Simulation summary

## MgZnHg2SeTe3 in Aem2
vdW-DF2 results
remark: doubtful: it includes the strain energy of another functional's geometry
ΔHf: -0.36 eV per atom

## potassium niobate in Amm2
AM05 results
electron effective mass m*: 0.50 mₑ

## SrCuTiH6 in F-43m
PET-OMat-S (machine-learned potential) results
longitudinal sound velocity vl (polycrystalline): 5.108 km s⁻¹
polycrystalline shear wave velocity: 2.616 km s⁻¹
θD^el: 383.9 K

## Pb₃MgS₄ in Pmm2
MS0 results
electron effective mass m*: 0.21 mₑ

## Ba₂SrCoSe₆ in Fm3̄m
TM results
calculated bandgap energy: 0.00 eV

## CoPt₂PdGe₄ in Pm
PBEsol results
ΔHf: -0.47 eV per atom

## Ni₄Al in I4/m
HSE06 results
calculated bandgap energy: 0.00 eV

## Heusler TiCu₂Al
r2SCAN results
volume per atom: 13.4 Å³/atom
lab value: volume 13.66 Å³/atom (diffraction)

## BaYFe₂O₅ in P4/mmm
r2SCAN results
remark: doubtful
ΔHf: -2.56 eV per atom

## InAl₂P₃ in C2/m
LDA results
remark: doubtful
electron effective mass m*: 0.23 mₑ

## Al₆AsS₄ in Cmcm
PBEsol results
ΔHf: -0.45 eV per atom

## gray As in R-3m, +3% uniaxial strain along [11-20]
r2SCAN+rVV10 results
volume per atom: 22.0 Å³/atom
lab value: unstrained As (R-3m): volume 21.52 Å³/atom (299 K, diffraction)